DFT results

In experiments on unstrained YCuO2 (phase not stated), the optical gap is 3.5 eV.
Task: estimate the B1WC result for 3R delafossite YCuO2 (+2.4% biaxial strain in the (10-10) plane).
Answer: theoretical VBM–CBM gap 3.74 eV

In experiments on TeO3 (R-3c), the band gap is 3.25 eV (VF3-type rhombohedral (phase I, beta-TeO3), powder).
Q: What does HSE06 hybrid DFT give for beta-TeO3?
A: The theoretical VBM–CBM gap is 3.01 eV.

Q: What does HSE06 hybrid DFT give for Ta3Sb4 in I4/mmm (on the lattice of Zr3Sb4)?
A: The theoretical VBM–CBM gap is 0.00 eV.

Q: What does DFT (PBEsol) give for monoclinic Cu2WSe5 in No. 12?
A: The theoretical VBM–CBM gap is 0.00 eV.

Q: What does rVV10 give for triclinic C8H8N18O8 in No. 2 (+1% biaxial strain in the (001) plane)?
A: The theoretical VBM–CBM gap is 1.47 eV.

Task: estimate the DFT-LDA result for cubic CO2 in No. 205 (remark: doubtful: the pseudopotential, basis or grid may have caused an error).
Answer: theoretical VBM–CBM gap 7.64 eV

Q: What does SOGGA give for Ga5Al3P8 in Amm2 (-2% uniaxial strain along [001])?
A: The theoretical VBM–CBM gap is 1.18 eV.

Task: estimate the DFT-LDA result for monoclinic PtAuAg10 in No. 8.
Answer: theoretical VBM–CBM gap 0.00 eV

Q: What does WC give for cubic Pb2CoSbO6 in No. 225 (remark: doubtful: the cells may be in different spin or electronic states, so their differences needn't come from the stated change)?
A: The theoretical VBM–CBM gap is 0.00 eV.

Task: estimate the r²SCAN+SOC result for tetragonal Ti4Pt5Pd in No. 123.
Answer: theoretical VBM–CBM gap 0.00 eV

Q: What does MS2 give for orthorhombic Mn3Al3SiGe2 in No. 39?
A: The theoretical VBM–CBM gap is 1.14 eV.

Task: estimate the HISS result for VSnO2 in R-3m.
Answer: theoretical VBM–CBM gap 0.00 eV

Q: What does HSE06 hybrid DFT give for orthorhombic SrMgSn2Se4 in No. 65 (+1.5% biaxial strain in the (100) plane)?
A: The theoretical VBM–CBM gap is 0.00 eV.

Task: estimate the PBEsol+D3(BJ) result for hexagonal Sb2Si3S9 in No. 176.
Answer: theoretical VBM–CBM gap 1.84 eV

Q: What does TASK give for orthorhombic Ba3SrPb2O8 in No. 38 (on the lattice of Ba3SrSn2O8)?
A: The theoretical VBM–CBM gap is 2.19 eV.

Q: What does OFR2 give for tetragonal TiAgSi2 in No. 129?
A: The theoretical VBM–CBM gap is 0.00 eV.